Compound	Space group	System	Theory	Remark	Result	measured
iron cobalt phosphide (FeCoP)	F-43m, #216	-	r2SCAN	-	average volume per atom 11.6 Å³/atom	-
rubidium calcium antimonide (RbCaSb)	P4/nmm, #129	-	r2SCAN+rVV10	-	calculated density 3.40 g/cm³; energy above the lowest-energy combination of other phases -85 meV atom⁻¹; cohesive energy 2.94 eV/atom	-
ilmenite-type MnSnO3	-	-	r2SCAN+U+rVV10	-	E_form -1.99 eV/atom	-
V2B2C	R-3m	-	r2SCAN	-	B_0 291 GPa	-
Hg3Te2Br2	I213, #199	-	r2SCAN+D4	-	average volume per atom 32.0 Å³/atom	volume = 31.01 Å³/atom (diffraction)
KBH4	P4/nmm, #129	-	PBE	-	E_form -0.37 eV/atom	KBH4 (Fm-3m): formation enthalpy = -227.4 kJ/mol (298 K)
Cs2CuFe(CN)6	Fm-3m, #225	-	r2SCAN+rVV10	-	E_form -0.09 eV/atom	-
cesium manganese sulfide (Cs3MnS4)	P-421c, #114	-	PBE	-	total magnetic moment per atom 0.00 μB per atom	-
europium nickel germanide (EuNiGe)	Pnma, #62	-	r2SCAN	-	site magnetic moment (max.) 6.73 μ_B; magnetisation μ_0M 1.29 T; abs(P(E_F)) 46 %; energetic preference for ferromagnetism over the lowest-lying alternative ordering 4 meV per magnetic atom	-
manganese iron nitride (MnFeN2)	F-43m, #216	-	r2SCAN	-	calculated density 5.34 g/cm³; energy above the lowest-energy combination of other phases 72 meV atom⁻¹; cohesive energy 4.66 eV/atom; density of states at the Fermi energy 0.35 per eV per atom	-
Ge2SeS	P21/m, #11	-	vdW-DF3-opt2	-	calculated density 4.83 g/cm³; energy above the lowest-energy combination of other phases 11 meV atom⁻¹	-
NaGdSiSe4	Pnma, #62	-	r2SCAN	-	computed E_g (direct) 2.12 eV	-
β1-NiZn	-	(100)-oriented surface, no spin	r2SCAN	-	surface formation energy 2.03 J m-2	-
Nd2O2S	P-3m1, #164	-	HSE06	4f levels left out	computed bandgap 3.92 eV	optical gap = 4.28 eV (at an unstated temperature)
silver bismuth sulfide (AgBiS2)	R-3m, #166	-	r2SCANh	-	E_form -0.31 eV/atom	AgBiS2 (phase not stated): formation enthalpy = -118.6 kJ/mol (298 K, EMF)
Cs3NaPb8O18	P63/mmc	-	r2SCAN+rVV10	-	average volume per atom 20.6 Å³/atom	-
iron nickel silicide (FeNiSi2)	R3, #146	-	r2SCAN	-	calculated density 6.57 g/cm³; energy above the lowest-energy combination of other phases -2 meV atom⁻¹; cohesive energy 5.05 eV/atom; density of states at the Fermi energy 0.17 per eV per atom	-
potassium niobium chloride (K2Nb3Cl9)	C2/m, #12	-	HSEsol	-	average volume per atom 25.7 Å³/atom	-
CsPdAgAs2	P21/m	-	r2SCAN	-	G-modulus 5 GPa; modulus of elasticity in tension 13 GPa	-
ScNbRh2 intermetallic	Fm-3m, #225	-	PBE	-	calculated density 8.63 g/cm³; energy above the lowest-energy combination of other phases 135 meV atom⁻¹; cohesive energy 6.22 eV/atom; density of states at the Fermi energy 1.18 per eV per atom	-
Li2B2S5	Fmm2, #42	-	r2SCAN	-	G-modulus 8 GPa; modulus of elasticity in tension 21 GPa	-
CuFeO(PO4)	C2/c, #15	-	r2SCAN+rVV10	-	average volume per atom 10.7 Å³/atom	CuFeO(PO4) (Pnma): volume = 10.77 Å³/atom (diffraction)
Mn4Ni4As3P	P-43m, #215	-	r2SCAN	-	calculated density 6.84 g/cm³; energy above the lowest-energy combination of other phases 43 meV atom⁻¹; cohesive energy 4.06 eV/atom; density of states at the Fermi energy 0.28 per eV per atom	-
cubic Li3Bi	Fm-3m, #225	-	PBE	-	calculated density 5.02 g/cm³; energy above the lowest-energy combination of other phases -62 meV atom⁻¹; cohesive energy 2.38 eV/atom	density = 4.98 g/cm³ (cubic)
cesium aluminum fluoride (CsAlF3)	Fm-3m, #225	-	HSE06	-	computed E_g (direct) 5.35 eV	-
yttrium palladium sulfide (YPd3S4)	Pm-3n, #223	no spin	r2SCAN	-	B_0 116 GPa	-
barium iron palladium arsenide (BaFePdAs2)	I4/mmm, #139	transition: Néel	PBE force theorem	-	force-theorem Weiss temperature -864 K; spin-wave bandwidth (magnetic force theorem) 278 meV; magnon velocity from the magnetic force theorem 96.2 km s⁻¹	-
iridium gallium boride (Ir6Ga2B)	Fm-3m, #225	-	r2SCAN	-	E_form -0.18 eV/atom	-
ruthenium antimonide (Ru2Sb)	Fm-3m, #225	-	r2SCAN+rVV10	-	E_form 0.42 eV/atom	-
Na5VO4(SO4)	P21, #4	gap: HSE06, wavelength: 589, thickness: 500	r2SCAN with independent particles and HSE06's gap	-	spread of the absorption onset energy E_onset between polarisations 0.00 eV; optical absorption coefficient α at 589 nm 0.00 per μm; high-frequency dielectric constant ε_∞ in the independent-particle approximation 2.49; Abbe no. 37.7	-
xifengite (Fe5Si3)	-	-	PBE	-	total magnetic moment per atom 0.95 μB per atom	saturation moment per atom = 0.606 μB (D8_8 (Mn5Si3 type), 0 K)
Ti3Fe9Si4	R-3m	-	r2SCAN	the magnetic order is undecided	total magnetic moment per atom 0.25 μB per atom	-